First-principles data

r2SCAN meta-GGA gives Bi2O3 (P21/c) a volume per atom of 18.6 Å^3/atom. Experimentally, it has a volume of 16.51 Å³/atom (diffraction). r²SCAN+U predicts that FeTiO3F (No. 4) has a shear modulus of 83 GPa and a Young's modulus E of 216 GPa. r2SCAN meta-GGA predicts that RuS2 (No. 58) has a theoretical minimum direct band gap of 1.60 eV. Experiment gives RuS2 (Pa-3) a smallest direct gap of 1.85 eV. r²SCAN+rVV10 predicts that V2MoS6 (No. 156) has a formation enthalpy of -1.02 eV per atom.